First-principles data

Crystal, Space group, System, Method, Remark, Result, expt.
chalcopyrite ZnGeP2, I-42d, -, r2SCANh, -, calculated minimum direct band gap 2.08 eV; calculated Eg (with SOC) 1.91 eV; D_calc 4.18 g/cm³; energy above the convex hull of competing phases -43 meV atom⁻¹, "smallest direct gap = 2.34 eV (chalcopyrite, 298 K, at Gamma), band gap = 2.0 eV (single crystal, absorption edge and electroreflectance), density = 4.17 g/cm³ (chalcopyrite)"
orthorhombic La1 Mo1 O3, #62, -, r2SCAN+U, without scattering by spins, "BTE-calculated LTC along the a axis at 300 K using r2SCAN+U 5.26 W/m·K; b-axis lattice thermal conductivity κl at T = 300 K from Boltzmann transport theory at the r²SCAN+U level 5.00 W/m·K; κph ∥ c (300 K, BTE, r2SCAN with Hubbard U) 5.37 W/m·K; maximum directional κL at 300 K from the r2SCAN+U phonon Boltzmann transport equation 5.37 W/m·K; average lattice thermal conductivity of the isotopically pure crystal at 300 K (BTE, r2SCAN+U) 5.26 W/m·K", -
Ruddlesden-Popper barium orthostannate, -, -, r2SCANh, -, calculated minimum direct band gap 4.72 eV; D_calc 6.65 g/cm³; energy above the convex hull of competing phases -30 meV atom⁻¹, "Ba2SnO4 (I4/mmm): density = 6.4 g/cm³ (nanostructure, experimental, nanocrystalline powder, hydrostatic in toluene)"
CuBeGaSe3, C2221, temperature: 300, Boltzmann equation in r2SCAN, -, "average κL at 300 K (BTE, r2SCAN) 10.00 W/m·K; minimum over directions of the lattice thermal conductivity κl at 300 K from r2SCAN Boltzmann transport 9.07 W/m·K; max-to-min anisotropy ratio of the phonon thermal conductivity at 300 K from r²SCAN BTE calculations 1.17; mean fractional phonon linewidth at T = 300 K from r²SCAN Boltzmann transport calculations 1.18 %; off-diagonal fraction κOD/κL at 300 K (BTE, r2SCAN) 1.29 %", -
tetragonal Al5 Sc1 Ti2, #139, (116) surface plane, r2SCAN meta-GGA, -, vacuum work function 4.1 eV, -
rock-salt thorium monocarbide, -, -, r2SCAN meta-GGA, -, phonon-limited resistivity at 300 K along the most conductive direction (r2SCAN) 52.73 μΩ-cm, -
rhombohedral indium gallium zinc oxide, #160, -, "HSE06 with spin-orbit coupling where it matters, at 300 K", -, electron density-of-states effective mass (HSE06) 0.25 m0, -
wolframite-type MnMoO4, P2/c, -, r2SCAN meta-GGA, -, G-modulus 49 GPa; Young's modulus (Y) 131 GPa, -
tetragonal copper cadmium germanium selenide, -, -, r2SCAN+rVV10, -, G-modulus 24 GPa; Young's modulus (Y) 65 GPa, -
hexagonal As1 K1 Zn1, #187, -, HSE06 hybrid DFT, -, n-type Fermi surface complexity factor Nv*K* from HSE06 1.1; HSE06 electron effective mass along the lightest direction 0.09 m0; HSE06 electron effective mass along the heaviest direction 0.29 m0; HSE06 minimum direct CB1–CB2 splitting near the CBM 1.75 eV; assured n-type complexity factor calculated with the HSE06 hybrid functional 1.12; assured conduction-band density of states effective mass at the HSE06 level 0.13 m0, -
LuTaO4, P2/c, -, HSE06 hybrid DFT, -, calculated minimum direct band gap 6.16 eV; calculated Eg (with SOC) 6.02 eV; D_calc 9.39 g/cm³; energy above the convex hull of competing phases -60 meV atom⁻¹, LuTaO4 (phase not stated): density = 9.75 g/cm³
tetragonal Ag1 Ga1 S3 Zn1, #122, -, HSE06 hybrid DFT, -, calculated electronic band gap 2.4 eV, -
hexagonal Ga1 In1 Se3, #169, "gap: own, wavelength: 589, thickness: 500", r2SCAN meta-GGA, -, calculated energy of the absorption threshold above the fundamental gap 0.12 eV; calculated Kane energy at the minimum direct band gap 1.94 eV; n(589 nm) 2.78; 589 nm birefringence 0.049, -
hexagonal Ge3 La1 V1, #194, -, r2SCAN+rVV10, -, magnetization M 0.0 Bohr magnetons per atom, -
trigonal N4 Y3 Zr2, #164, -, rev-vdW-DF2, -, magnetization M 0.0 Bohr magnetons per atom, -
monoclinic La2 Ni1 O6 Rh1, #14, (11-2) surface plane, r2SCAN meta-GGA, may be polar, surface energy 1.5 J/m2, -
tetragonal As1 Cu1 Tl1, #129, -, r2SCAN meta-GGA, -, incompressibility 31 GPa, -
orthorhombic Br2 Na1 O4 Sb3, #38, -, phonons at Γ and the response to a field (r2SCAN+rVV10), -, static relative permittivity supplied to AMSET 28.9; ħω_po 37 meV, -
rhombohedral Pd4 Y3, #148, -, r2SCAN meta-GGA, -, atomic volume 21 Å³/atom, -
orthorhombic Cu6 In6 Y1, #71, -, linear response in r2SCAN, -, "r2SCAN e-ph coupling parameter λ (incl. SOC correction, if any) 0.23", -
ZnIn2GeAs4, I-42m, -, r2SCAN+rVV10, -, E_form -0.3 eV atom⁻¹, -
monoclinic Ag2 Cd1 Ge1 S1 Te3, #8, (001) surface plane, r2SCAN+rVV10, may be polar, surface energy 0.6 J/m2, -
orthorhombic Sc1 Tc1, #51, -, r2SCAN meta-GGA, -, "intermediate-to-maximum principal plasma frequency ratio 0.79; integrated solar absorptance A_sol of an optically flat surface 33 %; T_vis (daylight, 200 nm thick film) 0.00 %; quasi-static Q_LSPR (−ε1/ε2) at 555 nm 0.07; optical reflectivity at a wavelength of 555 nm 47 %; polarization contrast in reflectance at 555 nm 3 points", -
trigonal As2 Ca1 O6, #162, -, PBE0, -, calculated minimum direct band gap 6.91 eV; calculated Eg (with SOC) 6.60 eV; D_calc 4.60 g/cm³; energy above the convex hull of competing phases -69 meV atom⁻¹, -